DFT results

Q: What does DFT (PBEsol) give for KScSeTe in #160?
A: The stiffness matrix element C13 is 22.51 GPa, the stiffness matrix element C33 is 65.80 GPa, the stiffness matrix element C44 is 24.45 GPa, the Poisson's ratio ν<sub>H</sub> in the Hill approximation is 0.245, the longitudinal wave velocity of the polycrystalline aggregate is 4.027 km s⁻¹ and the aggregate shear-wave velocity V<sub>S</sub> is 2.341 km s⁻¹.

Q: What does DFT (r2SCAN) give for MnF2 in Pbcn?
A: The max. atomic spin moment m<sub>s</sub> is 4.391 μ_B.
In experiments on MnF2 (rutile, P42/mnm), the ordered moment is 5 μB (for Mn).

Task: estimate the SCAN+rVV10 result for a neutral Se monovacancy (V<sub>Se</sub>) (next to 2 Hf and 1 Sn) in a sheet of HfSn<sub>2</sub>S<sub>2</sub>Se<sub>4</sub> (27-atom host supercell).
Answer: valence band maximum below the vacuum level 6.04 eV

Q: What does r²SCAN+SOC give for substitutional Al (Al<sub>Ti</sub>) in α-titanium in #194 (1 out of 36)?
A: The mean density of states in a window of roughly ±0.4 eV centred on E<sub>F</sub> is 1.105 states/eV per atom.

Task: estimate the r²SCAN-L result for GaAl<sub>2</sub>P<sub>2</sub>Sb in #8.
Answer: electron band mass 0.25 m_e

Q: What does DFT-LDA give for a neutral K-on-Rb antisite (next to 4 Bi, 1 Cs, 3 K and 3 Rb) in CsRb3K2Bi2 in P3m1 (32-atom cell, from the pure elements) (remark: doubtful: it includes the strain energy of another functional's geometry)?
A: The ΔE<sub>f</sub> is 0.05 eV.

Task: estimate the CHGNet 0.3.0 (machine-learned potential) result for NbMoO<sub>5</sub> in #129.
Answer: mean atomic volume 15.0 Å^3/atom

Task: estimate the r²SCAN+rVV10 result for Ni at the Bi position (Ni<sub>Bi</sub>) in rhombohedral BiAlO<sub>3</sub> in #161 (1 out of 8).
Answer: net μ<sub>spin</sub> per cell 3 μ_B and max. atomic spin moment m<sub>s</sub> 1.702 μ_B

Q: What does MACE-MPA-0 (machine-learned potential) give for Ba<sub>2</sub>SrAl<sub>2</sub>SnO<sub>9</sub> in #164?
A: The bulk elastic modulus is 141 GPa.

Q: What does DFT (PBEsol) give for HfMoGe(1 0 0) in #62 (13.9-Å-thick slab)?
A: The surface energy per unit area is 2.92 J m-2.

Q: What does optB88-vdW give for B substituting for C (next to 4 Nb and 1 Ta) in TaNbC2 in P-3m1 (1 in 16) (remark: doubtful)?
A: The mean density of states in a window of roughly ±0.4 eV centred on E<sub>F</sub> is 0.383 states/eV per atom.

Q: What does DFT (r2SCAN) give for Zr<sub>4</sub>Ag(1 0 1) in #87 (10.7-Å-thick slab)?
A: The E<sub>vac</sub> − E<sub>F</sub> is 3.37 eV.

Q: What does DFT (r2SCAN) give for SrAuAg<sub>2</sub>(11-20) in #160 (9.3-Å-thick slab)?
A: The surface energy per unit area is 0.78 J m-2.

Q: What does hybrid DFT (HSE06) give for CaTlSbCl<sub>6</sub>(11-20) in #149 (14.0-Å-thick slab)?
A: The surface energy per unit area is 0.14 J m-2.

Task: estimate the MS1 result for Y2ScIn3Se6 in C2/m.
Answer: harmonic mean of the directional hole effective masses 0.225 m_e

Q: What does TM give for CaAg<sub>2</sub>S<sub>2</sub>(11-20) in #164 (10.3-Å-thick slab)?
A: The valence band maximum below the vacuum level is 4.77 eV.

Q: What does hybrid DFT (HSE06) give for SrCaNI in #187?
A: The calculated widest DOS gap near the Fermi level E<sub>F</sub> is 3.060 eV and the calculated ε(lowest unoccupied) − ε(highest occupied) is 3.060 eV.

Q: What does hybrid DFT (HSE06) give for ScSn<sub>2</sub>Ge in #63?
A: The mean density of states in a window of roughly ±0.4 eV centred on E<sub>F</sub> is 0.286 states/eV per atom.

Task: estimate the DFT (r2SCAN) result for Mg at the Al position (Mg<sub>Al</sub>) (site 2 of 4) in Ga<sub>2</sub>Al<sub>4</sub>AsSb<sub>5</sub> in #156 (1 out of 16) (remark: doubtful: the moment doesn't fit the electron count, so bands are partly filled on this k-mesh).
Answer: net μ<sub>spin</sub> per cell 0.542 μ_B and max. atomic spin moment m<sub>s</sub> 0.050 μ_B

Task: estimate the r²SCAN+SOC result for a neutral Ir monovacancy (V<sub>Ir</sub>) (site 1 of 3) in Sr<sub>2</sub>Ir<sub>4</sub>AlGe<sub>3</sub> in #115 (supercell size: 30 atoms, reference: pure elements).
Answer: ΔE<sub>f</sub> 1.55 eV

Task: estimate the DFT (PBEsol) result for InGaAs<sub>2</sub> in #38.
Answer: lattice parameter along the a axis 16.56 Å, lattice parameter b 5.494 Å and c-axis length 5.563 Å

Task: estimate the hybrid DFT (HSE06) result for the neutral Al self-interstitial (Al<sub>i</sub>) in ZrTa<sub>3</sub>Al<sub>2</sub>C<sub>2</sub> in #156 (supercell size: 32 atoms, reference: pure elements) (remark: doubtful: it includes the strain energy of another functional's geometry).
Answer: ΔE<sub>f</sub> 1.42 eV

Q: What does hybrid DFT (HSE06) give for indium monotelluride-I (remark: doubtful)?
A: The calculated widest DOS gap near the Fermi level E<sub>F</sub> is 0.311 eV and the calculated ε(lowest unoccupied) − ε(highest occupied) is 0.311 eV.
In experiments on InTe (I4/mcm), the band gap is 0.22 eV (polycrystal, optical absorption).

Q: What does DFT-LDA give for PtAuAl<sub>4</sub> in #123?
A: The mean density of states in a window of roughly ±0.4 eV centred on E<sub>F</sub> is 0.362 states/eV per atom.